Lattice constant a: theory against experiment

zircon-type HoVO4
- calculated, DFT (r2SCAN): 7.09 Å
- calculated, HSEsol: 7.032 Å
- calculated, RPBE: 7.242 Å
- calculated, DFT (LDA): 7.002 Å
- calculated, DFT (PBE): 7.163 Å
- calculated, hybrid DFT (HSE06): 7.095 Å
- calculated, PBE0: 7.093 Å
- calculated, r2SCAN+rVV10: 7.064 Å
- experiment: 7.122 Å (tetragonal zircon type, 300 K, powder XRD)
- experiment: 7.123 Å (zircon, powder XRD)
- experiment: 7.121 Å
- experiment: 7.06 Å (diffraction)

KCrS2O8 (P-3)
- calculated, hybrid DFT (HSE06): 4.799 Å
- calculated, DFT (r2SCAN): 4.77 Å
- calculated, DFT (PBEsol): 4.765 Å
- experiment: 4.756 Å (298 K, neutron powder diffraction)

C14 Laves phase ScTc2
- calculated, DFT (r2SCAN): 5.217 Å
- experiment: 5.223 Å (MgZn2 type (C14))

SmCo2B2 (I4/mmm)
- calculated, DFT (PBEsol): 3.53 Å
- experiment: 3.581 Å (298 K)
- experiment: 3.563 Å (298 K)

cubic MoC (Fm-3m)
- calculated, DFT (r2SCAN): 4.364 Å
- calculated, DFT (PBEsol): 4.334 Å
- calculated, DFT (PBE): 4.365 Å
- calculated, DFT (LDA): 4.316 Å
- experiment: 4.28 Å (α, cubic)

WO3 (Pm-3m)
- calculated, DFT (LDA): 3.791 Å
- calculated, DFT (PBEsol): 3.808 Å
- calculated, hybrid DFT (HSE06): 3.782 Å
- calculated, DFT (PBE): 3.827 Å
- calculated, DFT (r2SCAN): 3.808 Å
- experiment: 3.772 Å (powder)

chalcopyrite-type CuPN2
- calculated, hybrid DFT (HSE06): 4.483 Å
- calculated, DFT (r2SCAN): 4.46 Å
- calculated, DFT (PBEsol): 4.417 Å
- calculated, DFT (LDA): 4.372 Å
- experiment: 4.503 Å (powder X-ray diffraction)

Cs3CoBr5 (I4/mcm)
- calculated, DFT (PBE): 9.891 Å
- calculated, DFT (r2SCAN): 9.679 Å
- experiment: 9.62 Å (tetragonal)
- experiment: 9.619 Å (tetragonal, Cs3CoCl5 type)
- experiment: 9.46 Å (single crystal, 4.2 K, single-crystal neutron diffraction)